Compound & Symmetry & System & Theory & Remark & Result & measured \\
\hline
MoTe$_2$F & R$\bar{3}$m & - & GGA-PBEsol & - & heat of formation -0.43 eV per atom & - \\
Zr$_6$AlCrO$_2$ & Amm2 & at a pressure of 4 GPa & r2SCAN+SOC & - & DOS within ~0.2 eV of E$_F$ 0.675 states/eV per atom & - \\
Ta$_2$MoOs & Fm$\bar{3}$m & +1.5% (111) biaxial strain & revTPSS & - & DOS within ~0.2 eV of E$_F$ 0.269 states/eV per atom; average band velocity magnitude at E$_F$ 4.777 10⁵ m/s & - \\
delafossite silver aluminate & R$\bar{3}$m & -1.5% [11$\bar{2}$0] uniaxial strain & r²SCAN & - & photon energy at which the absorption coefficient reaches 10 μm⁻¹ 3.371 eV; R(589 nm) 17.76 %; optical constant n at 589 nm 2.457; extinction coefficient k at 589 nm 0.000; optical constant n at 193 nm 0.926; extinction coefficient k at 193 nm 1.151 & - \\
Sr3AsClBr2 & P4/mmm & - & LC-ωPBE & - & theoretical E$_g$^dir 7.100 eV & - \\
Co$_3$PtN & P$\bar{4}$m2 & - & MACE-MPA-0 (machine-learned potential) & not the ground state & Θ$_D$ (elastic) 450.3 K & - \\
AlBiSe & Cmc2$_1$ & - & vdW-DF2 & - & DOS within ~0.2 eV of E$_F$ 0.161 states/eV per atom & - \\
Co$_2$Ru$_4$Ni$_6$Cu$_3$ & C2/m & -0.75% [010] uniaxial strain & HSE & doubtful: the run may have ended in a false, metastable or unconverged electronic or spin state & volume per atom 12.2 Å3/atom & - \\
Na6CrS4 & P63mc & spins ferromagnetic & r²SCAN & - & volume per atom 21.6 Å3/atom & - \\
Pd$_8$Te & I4/mmm & +2.25% [110] uniaxial strain & r²SCAN & - & cell parameter a 8.348 angstrom; c 4.048 angstrom; density 11.54 g/cm³; average nearest-neighbor distance 2.766 angstrom; shortest Pd nearest-neighbour distance 2.758 angstrom; largest Pd–ligand distance in the first coordination shell 2.879 angstrom & - \\
cubic perovskite barium zirconate & - & -3% (110) biaxial strain & HISS & - & theoretical band gap 5.37 eV & unstrained BaZrO3 (cubic perovskite, Pm-3m): band gap = 5.3 eV \\
C54 titanium digermanide & Fddd & - & r²SCAN & - & cell parameter a 5.045 angstrom; b-axis length 8.626 angstrom; c 8.732 angstrom; density 6.752 g/cm³; average nearest-neighbor distance 2.616 angstrom; shortest Ge nearest-neighbour distance 2.616 angstrom & a = 8.618, b = 5.037, c = 8.796 Å (powder XRD, on the paper's own axes), density = 6.69 g/cm³ (TiSi2 type, X-ray) \\
AgCuAu3Sn3 & P3m1 & +3% biaxial strain in the (10-10) plane, other dimensions held & r²SCAN & - & theoretical band gap 0.00 eV & - \\
NaCl-type neptunium nitride & - & - & MS-PBEl & - & heat of formation -0.79 eV per atom & formation enthalpy = -305 kJ/mol (298.15 K, assessed value, from vaporisation data near 2000 K, vapour pressure measurements) \\
C24H15NF6O8S8 & P-1 & - & rVV10 & doubtful & hole effective mass (harmonic mean over directions) 1.763 mₑ & - \\
TaPt$_6$Sn & P4/mmm & - & r²SCAN & - & cell parameter a 3.993 angstrom; c 8.047 angstrom; density 19.03 g/cm³; average nearest-neighbor distance 2.776 angstrom; shortest Sn nearest-neighbour distance 2.823 angstrom; largest Sn–ligand distance in the first coordination shell 2.909 angstrom & - \\
Sn$_5$C$_4$Si$_3$ & P3m1 & - & PET-OMat-S (machine-learned potential) & - & volume per atom 18.0 Å3/atom & - \\
GaB$_2$N$_2$P & Fmm2 & - & rev-vdW-DF2 & - & effective mass of electrons 0.37 mₑ & - \\
TaW$_3$Se$_8$ & P$\bar{6}$m2 & +1.6% (0001) biaxial strain & GFN1-xTB (tight binding) & - & DOS within ~0.4 eV of E$_F$ 0.296 states/eV per atom; total energy per atom referenced to zero strain 5.342 meV atom⁻¹; average in-plane stress (tensile positive) 2.876 GPa & - \\
PbCd$_3$S$_4$ & Cc & - & PET-OMAD-S+D3(BJ) (machine-learned potential) & - & heat of formation -0.58 eV per atom & - \\
Al2TaN3O & Immm & - & HSE & without LO-TO splitting & ω$_{max}$(Γ) 1051 cm-1 & - \\
Li$_3$AcSb$_2$ & P$\bar{3}$m1 & - & GGA-PBEsol & without LO-TO splitting & ω$_{max}$(Γ) 362 cm-1 & - \\
MgMn$_3$SeTe$_3$ & Amm2 & using the MgZn$_3$SeTe$_3$ cell parameters & PBEsol+DMFT & - & max. long-lived d moment (PM state) 4.803 μB; largest instantaneous d-electron local moment 4.823 μB & - \\
LiRu$_3$C & Pm$\bar{3}$m & - & GGA-PBEsol & - & Poisson's ratio (Hill) 0.300; longitudinal sound speed in the polycrystalline material 6.634 km s⁻¹; speed of sound (shear waves, polycrystal) 3.547 km s⁻¹; Θ$_D$ (elastic) 508.4 K & - \\